Computed values

When the (001) facet of pyrite PdN2 in Pa-3, No. 205 (t_film = 7.3 Å) is calculated with DFT (PBEsol), the work function is 4.29 eV.
We ran DFT-LDA on a 2D sheet of monoclinic ZrTeS4 in P2/m, No. 10 (layer number N = 1) and found that its electron effective mass is 0.18 m_e.
We ran r2SCAN meta-GGA on the (001) surface of Bi5Se8 in F-43m (6.0 Å film) and found that its work function is 5.21 eV.
When the (11-20) facet of trigonal CaMg5P4 in P-3m1, No. 164 (t_film = 6.3 Å) is calculated with HSE06 hybrid DFT, the mean distance to the nearest neighbour is 2.573 Å, the distance between the film's outermost nuclei is 4.433 Å and the shortest distance between two atoms is 2.486 Å.
We ran DFT (PBEsol) on neutral Mg on the In site (MgIn) in tetragonal MgIn2 in I4/mmm, No. 139 (supercell of 27 atoms, under magnesium-rich conditions) and found that its formation energy is -0.28 eV.
We ran r2SCAN meta-GGA on cubic NbMnRuIr in F-43m, No. 216 and found that its lowest optical phonon at the zone centre (negative if imaginary) is 179.4 cm⁻¹.
When a sheet of Ta2NbMo2S10 in Cm (1 layer) is calculated with rVV10, the cleavage energy is 0.48 J/m2.
When Zr at the Ta position (ZrTa) in orthorhombic TaAl2 in Pnma, No. 62 (substituted fraction x = 1/8) is calculated with DFT (PBEsol), the substitution energy is -0.66 eV.
We ran r2SCAN meta-GGA on a neutral N interstitial defect (N(i)) in trigonal RuGa2Al6 in P31m, No. 157 (27-atom simulation cell) and found that its largest shift of a host atom is 0.362 Å.
When Na9Ag3Sb4O16 in P2 is calculated with HSE06 hybrid DFT, the theoretical band gap is 2.17 eV.
When the (110) facet of tetragonal Mn5Fe2Ni3 in P4/mmm, No. 123 (t_film = 8.0 Å) is calculated with DFT (PBEsol) (remark: doubtful), the work function is 4.74 eV.
We ran MS-B86bl on hexagonal Sc3GeN2 in P6_3/mmc, No. 194 and found that its density of states within about 0.4 eV of the Fermi level is 0.218 states/eV per atom.
When monoclinic CuAlBr4 in C2, No. 5 is calculated with evGW0@r2SCAN, the onset of strong absorption (10 per μm) is 5.778 eV, the reflectance at 589 nm is 9.290 %, the refractive index at 589 nm is 1.877, the extinction coefficient at 589 nm is 0.000, the refractive index at 193 nm is 2.406 and the extinction coefficient at 193 nm is 0.324.
When monoclinic Na10CuAgAs4 in P2/m, No. 10 is calculated with PET-OMat-S (machine-learned potential), the transverse speed of sound in a polycrystal is 1.977 km/s and the elastic Debye temperature is 228.5 K.
We ran HSE06 hybrid DFT on Al substituting for Ga (next to 1 As and 3 Sb) in InGa3As3Sb in P3m1 (1 in 12) (remark: doubtful: it includes the strain energy of another functional's geometry) and found that its substitution energy is -0.15 eV.
We ran r2SCAN+rVV10 on a neutral Sn monovacancy (VSn) (site 1 of 3) in monoclinic ordered Sn0.5Ge0.5S0.125Se0.875 in Pm, No. 6 (32-atom simulation cell) and found that its mean outward shift of the defect site's first shell of neighbours is 0.072 Å and its largest shift of a host atom is 0.515 Å.
We ran PET-OMAD-S (machine-learned potential) on PdAuIn2 in P4/mmm and found that its elastic constant C44 is 18.86 GPa, its Poisson's ratio (Hill average) is 0.454, its longitudinal speed of sound in a polycrystal is 3.151 km/s, its transverse speed of sound in a polycrystal is 0.918 km/s and its elastic Debye temperature is 118.2 K.
We ran HSE06 hybrid DFT on stannite Cu2HgSiTe4 and found that its theoretical widest gap near the Fermi level is 0.936 eV and its theoretical gap between filled and empty levels is 0.936 eV.
When a neutral Lu monovacancy (v(Lu)) in tetragonal LuVNO in P4/mmm, No. 123 (32-atom simulation cell) is calculated with r2SCAN meta-GGA, the mean outward shift of the defect site's first shell of neighbours is 0.042 Å and the largest shift of a host atom is 0.503 Å.
We ran HSE06 hybrid DFT on monoclinic LaPrAg2O5 in Cm, No. 8 and found that its magnetic moment is 0.17 μB/atom.
When rhombohedral Y3MnAu5 in R-3, No. 148 is calculated with r2SCAN meta-GGA, the density of states within about 0.4 eV of the Fermi level is 0.552 states/eV per atom, the spin polarisation near the Fermi level is -3.61 % and the largest spin moment on one atom is 4.311 μB.
We ran HSE06 hybrid DFT on Pb at the Ge position (PbGe) (4-fold site) in rhombohedral ordered Sn0.5GeSi1.5N4 in R3m, No. 160 (substituted fraction x = 1/4) and found that its theoretical widest gap near the Fermi level is 2.806 eV and its theoretical gap between filled and empty levels is 2.806 eV.
When orthorhombic Ca2Ni3ZnSi4 in C222, No. 21 is calculated with r2SCAN meta-GGA, the density of states within about 0.4 eV of the Fermi level is 0.422 states/eV per atom.
When the (100) facet of tetragonal UFeAs2 in P4/nmm, No. 129 (t_film = 3.9 Å) is calculated with DFT-LDA (remark: doubtful), the surface energy is 1.36 J/m2.
We ran r2SCAN+SOC on a neutral Zn monovacancy (VZn) (12-fold site) in monoclinic Au2Zn2Al in P2/c, No. 13 (30-atom simulation cell) and found that its density of states within about 0.4 eV of the Fermi level is 0.307 states/eV per atom.
We ran rSCAN on the (001) facet of orthorhombic Ca3TaN3 in Cmcm, No. 63 (t_film = 12.7 Å) and found that its ionization potential is 3.32 eV.
We ran r2SCAN meta-GGA on tetragonal LaCu2GaSn in P4/nmm, No. 129 and found that its density of states within about 0.4 eV of the Fermi level is 0.416 states/eV per atom.
When vanadium at the Zn position (site 2 of 4) in rhombohedral ordered Cd0.375Hg0.125Zn0.5Te in R3m, No. 160 (substituted fraction x = 1/12) is calculated with r2SCAN meta-GGA, the net spin moment of the cell is 3 μB and the largest spin moment on one atom is 2.636 μB.
When tetragonal ordered ZnGe0.5Si0.5N2 in I-42m, No. 121 is calculated with r2SCAN meta-GGA, the lattice constant a is 4.309 Å and the lattice constant c is 9.227 Å.
We ran r2SCAN+D3(BJ) on Zn substituting for Ga (site 2 of 4) in Ga4Al4TeSe7 in P3m1 (1 in 16) (remark: doubtful: the moment doesn't fit the electron count, so bands are partly filled on this k-mesh) and found that its net spin moment of the cell is 0.775 μB and its largest spin moment on one atom is 0.064 μB.
When the (11-20) facet of rhombohedral KScSeTe in R3m, No. 160 (t_film = 6.1 Å) is calculated with AM05 (remark: doubtful: it includes the strain energy of another functional's geometry), the surface energy is 0.49 J/m2.
We ran HISS on the (101) surface of scheelite-type LuVO4 in I41/a (13.5 Å film) and found that its theoretical band gap is 5.24 eV. In experiments on bulk LuVO4 (I41/amd), the band gap is 3.87 eV (luminescence excitation spectra).